When hexagonal CuSrAs (space group P63/mmc) is calculated with PET-OMAD-S (machine-learned potential) (remark: without LO-TO splitting), the highest phonon wavenumber at q = 0 (without LO–TO splitting) is 203 cm-1.

We ran DFT-r2SCAN on monoclinic SiCO2Cl (space group C2/m) (remark: without LO-TO splitting) and found that its highest phonon wavenumber at q = 0 (without LO–TO splitting) is 1695 cm-1.

When monoclinic BaP3 (space group C2/m) is calculated with DFT-r2SCAN (remark: without LO-TO splitting), the highest phonon wavenumber at q = 0 (without LO–TO splitting) is 448 cm-1.

We ran DFT-r2SCAN on monoclinic Ga2SeTe2 (space group Cc) (remark: without LO-TO splitting) and found that its highest phonon wavenumber at q = 0 (without LO–TO splitting) is 271 cm-1.

When cubic PbNi2Ti (space group Fm-3m) (in the unit cell of TiNi2Sn) is calculated with MACE-MPA-0 (machine-learned potential) (remark: without LO-TO splitting), the highest phonon wavenumber at q = 0 (without LO–TO splitting) is 180 cm-1.

We ran DFT-PBEsol on MgScPtAg (space group F-43m) (remark: without LO-TO splitting) and found that its highest phonon wavenumber at q = 0 (without LO–TO splitting) is 270 cm-1.

We ran HSE12s on tetragonal Sn2Au2Ba (space group I4/mmm) (remark: without LO-TO splitting) and found that its highest phonon wavenumber at q = 0 (without LO–TO splitting) is 133 cm-1.

We ran DFT-PBEsol on chalcopyrite ZnGeAs2 (space group I-42d) (-3% uniaxial strain along [100]) (remark: without LO-TO splitting) and found that its highest phonon wavenumber at q = 0 (without LO–TO splitting) is 271 cm-1. Measurements on unstrained ZnGeAs2 (I-42d) find a highest zone-centre phonon of 276 cm⁻¹ (room-temperature micro-Raman).

When orthorhombic vanadium monosulfide (space group Pnma) is calculated with DFT-PBEsol (remark: without LO-TO splitting), the highest phonon wavenumber at q = 0 (without LO–TO splitting) is 412 cm-1.

We ran PET-OMAD-S (machine-learned potential) on monoclinic Pb3CdSe2STe (space group Cm) (remark: without LO-TO splitting) and found that its highest phonon wavenumber at q = 0 (without LO–TO splitting) is 271 cm-1.

When Au2CrO2 (space group P-3m1) (-1% biaxial strain in the (0001) plane) is calculated with CHGNet 0.3.0 (machine-learned potential) (remark: without LO-TO splitting), the highest phonon wavenumber at q = 0 (without LO–TO splitting) is 442 cm-1.

When ZrIrRhNi (space group Pmmm) is calculated with DFT-PBEsol (remark: without LO-TO splitting), the highest phonon wavenumber at q = 0 (without LO–TO splitting) is 231 cm-1.

When rhombohedral Bi2ScNaO6 (space group R3) ((0001) in-plane biaxial strain of +3%) is calculated with DFT-r2SCAN (remark: without LO-TO splitting), the highest phonon wavenumber at q = 0 (without LO–TO splitting) is 535 cm-1.

When orthorhombic Zn5Mo (space group Cmmm) is calculated with DFT-r2SCAN (remark: without LO-TO splitting), the highest phonon wavenumber at q = 0 (without LO–TO splitting) is 236 cm-1.

When CdSeO4 (space group Pmn21) is calculated with DFT-r2SCAN (remark: without LO-TO splitting), the highest phonon wavenumber at q = 0 (without LO–TO splitting) is 896 cm-1.

When orthorhombic strontium disulfide (space group Immm) (in the unit cell of BaS2) is calculated with DFT (LDA) (remark: without LO-TO splitting), the highest phonon wavenumber at q = 0 (without LO–TO splitting) is 436 cm-1. In experiments on SrS2 (C2/c), the highest zone-centre phonon is 474 cm⁻¹ (nanostructure, Raman).

We ran PET-OMat-S (machine-learned potential) on tetragonal AgLa5 (space group P4/mmm) (remark: without LO-TO splitting) and found that its highest phonon wavenumber at q = 0 (without LO–TO splitting) is 90 cm-1.

We ran DFT-r2SCAN on orthorhombic Ga6Ir2CeLa (space group Amm2) ((001) in-plane biaxial strain of +1%) (remark: without LO-TO splitting) and found that its highest phonon wavenumber at q = 0 (without LO–TO splitting) is 252 cm-1.

When rhombohedral Sc3C2 (space group R-3c) is calculated with PET-OMat-S (machine-learned potential) (remark: without LO-TO splitting), the highest phonon wavenumber at q = 0 (without LO–TO splitting) is 532 cm-1.

We ran DFT-PBEsol on hexagonal Cu3Ir (space group P63/mmc) (remark: without LO-TO splitting) and found that its highest phonon wavenumber at q = 0 (without LO–TO splitting) is 259 cm-1.

We ran MACE-MPA-0 (machine-learned potential) on rhombohedral VMgCl6 (space group R-3) (in the unit cell of MgCrCl6) (remark: without LO-TO splitting) and found that its highest phonon wavenumber at q = 0 (without LO–TO splitting) is 324 cm-1.

When cubic AuRb4Cl3 (space group Pm-3m) is calculated with DFT-PBEsol (remark: without LO-TO splitting), the highest phonon wavenumber at q = 0 (without LO–TO splitting) is 110 cm-1.

We ran DFT-PBEsol on rhombohedral Ga2In3B2As7 (space group R3m) (remark: without LO-TO splitting) and found that its highest phonon wavenumber at q = 0 (without LO–TO splitting) is 625 cm-1.

We ran DFT-PBEsol on trigonal GaTaMnC (space group P-3m1) (remark: without LO-TO splitting) and found that its highest phonon wavenumber at q = 0 (without LO–TO splitting) is 714 cm-1.